wurtzite H$_{4}$NF / DFT-PBE / theoretical band gap E$_{g}$ 5.94 eV
WMo$_{3}$S$_{5}$Se$_{3}$ (Pm), +6.75% shear strain between [010] and [001] / PBE+D3(BJ) (remark: without LO-TO splitting) / ω$_{max}$(Γ) 449 1/cm
Ba$_{3}$SrZr$_{2}$Sn$_{2}$O$_{12}$ (I4mm) / SevenNet-0 (machine-learned potential) / E$_{f}$ -2.75 eV/atom
Tl$_{2}$In$_{2}$IClBr$_{2}$ (P4mm), -3.6% uniaxial strain along [110] / HSE06@PBE / theoretical band gap E$_{g}$ 1.95 eV
MnFe$_{2}$Co$_{2}$ (Fmmm), -1% biaxial strain in the (001) plane / DFT-PBEsol / magnetic moment per atom 1.76 Bohr magnetons per atom
As4SeS (Pc) / rev-vdW-DF2 / mean atomic volume 22.0 A^3/atom
MoReSn2S8 (P3m1), -2.4% uniaxial strain along [11-20] / rev-vdW-DF2 / average DOS within approximately ±0.4 eV of the Fermi level 0.244 states/eV per atom
Cd$_{4}$Zn$_{2}$S$_{3}$Se$_{3}$ (P3m1), +4.5% shear strain between [11-20] and [0001] / DFT-PBEsol / mean distance to the closest neighbouring atom 2.481 Å / minimum first-shell distance around Cd 2.511 Å / distance from Cd to its farthest first-shell neighbor 2.638 Å
Ag$_{2}$PdO$_{2}$ (Immm), +1.5% shear strain between [010] and [001] / DFT-PBEsol / energy difference ΔE with respect to the unstrained lattice -0.029 meV atom⁻¹ / σ$_{shear}$ -0.021 GPa
Ta3W2C5 (I4/mmm), at 4 GPa / DFT-PBE / average DOS within approximately ±0.2 eV of the Fermi level 0.342 states/eV per atom
TaSnC$_{2}$ (P$\bar{4}$m2) / DFT-PBEsol / E$_{f}$ 0.56 eV/atom
Al7P3As2Sb2 (R3m), -4.5% biaxial strain in the (0001) plane / DFT-r2SCAN / mean atomic volume 22.0 A^3/atom
K$_{2}$Ge$_{2}$CS (P3m1) / SevenNet-l3i5 (machine-learned potential) / B$_{0}$ 39 GPa
hexagonal WC (P-6m2) / DFT-PBE / mean atomic volume 10.5 A^3/atom; vs measured: volume 10.32 Å³/atom (diffraction)
HfO2 (P42/nmc), -1.2% biaxial strain in the (100) plane / PET-MAD-S 1.6 (machine-learned potential) / frequency of the lowest Γ-point optical mode (negative values denote imaginary frequencies) -42.78 1/cm
LaThW$_{2}$B$_{8}$ (Amm2), -0.75% biaxial strain in the (001) plane / r²SCAN+D3(BJ)-ATM+SOC / average DOS within approximately ±0.4 eV of the Fermi level 0.226 states/eV per atom / energy difference ΔE with respect to the unstrained lattice 2.035 meV atom⁻¹ / direction-averaged in-plane stress σ$_{ip}$ (positive for tension) -4.003 GPa
HfSnO4 (Cmmm) / MACE-MPA-0 (machine-learned potential) / mean atomic volume 12.7 A^3/atom
IrCoGeSi (P21), +1.5% uniaxial strain along [100] / DFT-PBE / theoretical band gap E$_{g}$ 0.00 eV
ZrVS$_{3}$Se (P3m1) / PBE+D3(BJ) (remark: doubtful) / average DOS within approximately ±0.2 eV of the Fermi level 0.288 states/eV per atom / electron spin polarization in an energy window around E$_{F}$ 66.39 %
Ga$_{2}$NP (R3m) / PET-MAD-S 1.6 (machine-learned potential) / mean atomic volume 15.6 A^3/atom
Ga7P4Sb3 (Cm), Cm order with 52% unlike pairs / DFT-HSE06 / theoretical band gap E$_{g}$ 0.98 eV
YAgSeTe (R3m) / PET-OMat-S+D3(BJ) (machine-learned potential) / elastic tensor component C$_{44}$ 15.38 GPa
Mn$_{6}$InGeC$_{2}$ (P4/mmm) / DFT-PBE / E$_{f}$ -0.08 eV/atom
LaIr$_{5}$ (P6/mmm), on the lattice of LaCu5 / DFT-PBEsol / average DOS within approximately ±0.2 eV of the Fermi level 1.080 states/eV per atom
tetragonal ZrO$_{2}$ / DFT-PBE / mean atomic volume 11.6 A^3/atom; vs measured: volume 11.13 Å³/atom (diffraction)
Mg$_{4}$S$_{2}$SeTe (P3m1) / DFT-PBE (remark: without LO-TO splitting) / ω$_{max}$(Γ) 375 1/cm
MoNb$_{2}$N$_{3}$ (P$\bar{3}$m1) / DFT-r2SCAN / average DOS within approximately ±0.2 eV of the Fermi level 0.553 states/eV per atom
TiRu$_{3}$CN$_{3}$ (P3m1), on the lattice of TiMo3CN3 / LAK / average DOS within approximately ±0.2 eV of the Fermi level 0.549 states/eV per atom / electron spin polarization in an energy window around E$_{F}$ -1.72 % / largest local magnetic moment (spin contribution) 0.917 μ_B
Mg$_{4}$SnGeSi$_{2}$N$_{8}$ (P1), +1.5% uniaxial strain along [100] / DFT-PBE / energy difference ΔE with respect to the unstrained lattice 1.764 meV atom⁻¹ / uniaxial stress σ (positive in tension) 3.314 GPa
NaLaRu$_{2}$O$_{6}$ (P4/mmm) / MACE-MPA-0 (machine-learned potential) / elastic tensor component C$_{44}$ 41.30 GPa / Poisson's ratio from the Hill-averaged bulk and shear moduli 0.374 / longitudinal wave speed c$_{L}$ in a polycrystal 6.206 km s⁻¹ / isotropic aggregate V$_{S}$ 2.784 km s⁻¹ / Debye temperature from elastic constants 402.8 K
Ga$_{6}$N$_{5}$P (Cm) / GFN1-xTB (tight binding) / frequency of the lowest Γ-point optical mode (negative values denote imaginary frequencies) 68.72 1/cm
VSnS4 (P-3m1) / vdW-DF / E$_{f}$ -0.79 eV/atom